molybdenum(IV) sulfide, 2D slab, biaxial strain ε∥ = +1.2% / DFT-PBE / lowest zone-center optical phonon frequency (negative if imaginary): 272.6 1/cm
Ba2TiNbO6 [P4/mmm], +1% [100] uniaxial strain / DFT-PBE / c: 8.147 angstrom / calculated density: 6.199 g/cm3 / average nearest-neighbour interatomic distance: 2.198 angstrom / min. Ti–1NN distance: 2.038 angstrom / longest Ti bond length in the first coordination shell: 2.063 angstrom / average lateral strain: -0.242 %
Al2PAs [R3m] / RPBE / computed bandgap: 1.50 eV
NiO [P42/mmc], on the lattice of PdO / revPBE / magnetization M: 0.17 μB per atom
HfRh3 [Pm-3m], -3.6% biaxial strain in the (001) plane / DFT-PBEsol / lowest zone-center optical phonon frequency (negative if imaginary): 130.2 1/cm
ZrTaC2 [P4/mmm] / DFT-r2SCAN (remark: without LO-TO splitting) / highest phonon wavenumber at q = 0 (without LO–TO splitting): 631 1/cm
MoReSe4, 2D slab, same cell size and shape as MoReS4 / DFT-PBEsol / D(E) averaged from about 0.2 eV below to about 0.2 eV above EF: 0.372 states/eV per atom
aluminium tantalate [Cmc21], same cell size and shape as ScTaO4 / revTPSS / computed smallest direct gap: 3.638 eV
hexagonal close-packed rhenium, +0.8% [1-100] uniaxial strain / EAM (force field) / strain energy per atom: 1.294 meV/atom / uniaxial normal stress (compression negative): 3.540 GPa
L10 NiPt [P4/mmm], ferromagnetic (001) sheets with alternating magnetization / DFT-r2SCAN / magnetization M: 0.00 μB per atom; vs measured: NiPt (disordered, Fm-3m): saturation moment per atom = 0.25 μB (disordered, vibrating sample magnetometer)
strontium selenide [Fm-3m], shear strain of +1.2% between the [001] and [110] directions / GW (G0W0@PBE) / computed bandgap: 3.35 eV; vs measured: unstrained SrSe (NaCl type, Fm-3m): band gap = 3.81 eV (single crystal, 2 K, indirect, X conduction band to Γ valence band)
Cs2LiIrC6N6 [Fm-3m], +2.4% biaxial strain in the (001) plane / DFT-PBEsol / lowest zone-center optical phonon frequency (negative if imaginary): -48.97 1/cm / mean electronic dielectric constant ε∞: 2.664 / direction-averaged n(0): 1.632 / linear birefringence (e-ray index minus o-ray index): -0.001
Hf2Ta3C5 [R-3m] / PET-OMat-S (machine-learned potential) / lowest zone-center optical phonon frequency (negative if imaginary): 81.19 1/cm
Cr3P [I-42m] / DFT-r2SCAN (remark: doubtful: it includes the strain energy of another functional's geometry) / E_f: -0.11 eV per atom; vs measured: Cr3P (I-4): formation enthalpy = -0.477 eV per atom (give or take 0.017, at 298 K, from vapour pressures by Knudsen effusion)
GeSi2N4 [Pm], +1.5% uniaxial strain along [100] / DFT-PBE / average electron effective mass: 0.40 m₀
diphosphorus triselenide, 2D slab, uniaxial strain of +2% in the sheet plane, transverse to the shortest primitive vector, no Poisson relaxation / DFT-PBEsol / computed bandgap: 1.78 eV